Calculated properties

Formula & Symmetry & System & Method & Remark & Result & experimental value \\
\hline
RhSn₂ & Fm3̄m, cubic & - & DFT (r2SCAN) & without LO-TO splitting & highest phonon wavenumber at q = 0 (without LO–TO splitting) 162 cm^-1 & - \\
WPd₄ & I4/m, tetragonal & - & vdW-DF3-opt1 & - & average volume per atom 14.7 Å^3/atom & - \\
Ga₂Se₂Te & I4₁md, tetragonal & - & DFT (r2SCAN) & - & lowest zone-centre optic mode frequency (negative when imaginary) 45.01 cm^-1; relative permittivity ε_r (electronic contribution, averaged over directions) 6.249; polarization-averaged long-wavelength refractive index 2.500; birefringence Δn (n_e − n_o) -0.095 & - \\
CrNi₂Ag & P4/mmm, tetragonal & - & DFT (r2SCAN) & - & average volume per atom 12.3 Å^3/atom & - \\
CrB-type ZrSi & - & +2.4% uniaxial strain along [010] & HISS & - & calculated bandgap 0.00 eV & unstrained ZrSi (B27, Pnma): band gap 0 eV (metallic, no gap) \\
CsMg₄As₃ & P4/mmm, tetragonal & - & PET-OMAD-S (machine-learned potential) & - & average volume per atom 26.2 Å^3/atom & - \\
VPdNi2Ge2 & P4mm & - & DFT (LDA) & - & electronic density of states near the Fermi level (within about 0.2 eV) 0.965 states/eV per atom & - \\
Ti₂GeN & P6₃/mmc, hexagonal & - & rev-vdW-DF2 & - & formation energy from the elements -1.33 eV/atom & - \\
HfZr₅As₈ & I4̄, tetragonal & - & DFT-PBEsol & - & electronic density of states near the Fermi level (within about 0.4 eV) 0.256 states/eV per atom; Hill-averaged shear modulus G_H 70.09 GPa; Young's modulus (Voigt–Reuss–Hill average) 177.6 GPa; frequency of the highest optical mode at Γ in the computed cell 234.7 cm^-1; ΔH_mix relative to Hf₃As₄ (I4̄3d) and Zr₃As₄ (I4̄3d) -0.182 meV per atom; Poisson's ratio ν_H in the Hill approximation 0.267 & - \\
Ga₄AsBi₃ & I4̄2m, tetragonal & - & DFT (LDA) & - & average volume per atom 28.3 Å^3/atom & - \\
RbLiBr₂ & R3̄m, rhombohedral & - & DFT (LDA) & - & static k value 9.2 & - \\
CaCu₂Ag₂ & I4/mmm, tetragonal & - & DFT-PBEsol & - & elastic stiffness c33 121.7 GPa; elastic stiffness c44 28.71 GPa; direction-averaged Drude plasma frequency 5.598 eV; free-carrier plasma energy in the ab plane 5.435 eV; Drude plasma energy ħω_p along the c axis 5.912 eV; direction-averaged ρλ 12.61 10⁻¹⁶ Ω m² & - \\
Ca₂CuO₃ & Immm, orthorhombic & +1% biaxial strain in the (100) plane & CHGNet 0.3.0 (machine-learned potential) & - & average volume per atom 13.0 Å^3/atom & unstrained Ca2CuO3 (Immm): volume 12.56 Å³/atom (diffraction) \\
Sr₆AlFeO₂ & Fm3̄m, cubic & -0.5% uniaxial strain along [111] & DFT-PBEsol & - & net magnetic moment μ 0.19 μ_B/atom & - \\
Zn₄S₃Te & I4̄2m, tetragonal & - & Stillinger-Weber (force field) & - & average volume per atom 22.1 Å^3/atom & - \\
GaAl₂As₂Sb & I4̄m2, tetragonal & +1.5% uniaxial strain along [100] & DFT (r2SCAN) & without LO-TO splitting & highest phonon wavenumber at q = 0 (without LO–TO splitting) 370 cm^-1 & - \\
LuScN₂ & Cmmm, orthorhombic & - & HSEsol+SOC & - & calculated E_g (direct) 0.756 eV & - \\
Cs₂LiTlCl₆ & Fm3̄m, cubic & +0.5% biaxial strain in the (001) plane & DFT (r2SCAN) & without LO-TO splitting & highest phonon wavenumber at q = 0 (without LO–TO splitting) 262 cm^-1 & - \\
SrAu₂Zn₂ & I4/mmm, tetragonal & - & DFT (r2SCAN) & - & average volume per atom 21.3 Å^3/atom & - \\
Mg3Hg5S6Se2 & P3m1 & - & PET-OMat-S (machine-learned potential) & - & average volume per atom 26.4 Å^3/atom & - \\
LaNiCuGa & R3m, rhombohedral & - & DFT (r2SCAN) & - & average volume per atom 18.9 Å^3/atom & - \\
Ta₂RuAl₃ & R3̄m, rhombohedral & - & HISS & - & calculated bandgap 0.00 eV & - \\
WMoO₄ & R3m, rhombohedral & - & rVV10 & - & average volume per atom 11.6 Å^3/atom & - \\
TaTiAu₈ & Cmmm, orthorhombic & - & PET-OMAD-S (machine-learned potential) & - & average volume per atom 16.8 Å^3/atom & - \\
MgTiRhGa & F4̄3m, cubic & - & optB88-vdW & - & average volume per atom 15.3 Å^3/atom & - \\
LaCuGa & C2/m, monoclinic & - & DFT-PBEsol & - & intrinsic resistivity at 300 K 73.9 μΩ cm & - \\
MgHfZn₂ & Fm3̄m, cubic & - & HSE12 & without LO-TO splitting & highest phonon wavenumber at q = 0 (without LO–TO splitting) 252 cm^-1 & - \\
BaLaZn2Si2 & P-3m1 & +1% biaxial strain in the (0001) plane & hybrid DFT (HSE06) & - & average volume per atom 25.1 Å^3/atom & - \\
CuAu-ordered CuGaS2 & P-4m2 & - & PET-OMAD-S+D3(BJ) (machine-learned potential) & without LO-TO splitting & highest phonon wavenumber at q = 0 (without LO–TO splitting) 349 cm^-1 & CuGaS2 (chalcopyrite, I-42d): highest zone-centre phonon 372 cm⁻¹ (Raman spectroscopy) \\
RbCu3SSe & P3m1 & - & DFT-PBEsol & - & elastic Debye temperature θ_D 179.6 K & - \\
YNi₂Al & P4/mmm, tetragonal & on the lattice of ScNi2Al & PBEsol+DMFT & - & largest screened d-shell local moment in the paramagnetic phase 0.052 Bohr magnetons; highest instantaneous on-site magnetic moment of the d electrons 0.974 Bohr magnetons; quasiparticle mass renormalisation 1.126 & - \\
MoAl & Pmma & - & r2SCAN+rVV10 & - & electronic density of states near the Fermi level (within about 0.2 eV) 0.530 states/eV per atom; average electron speed at the Fermi level 5.454 10⁵ m/s & - \\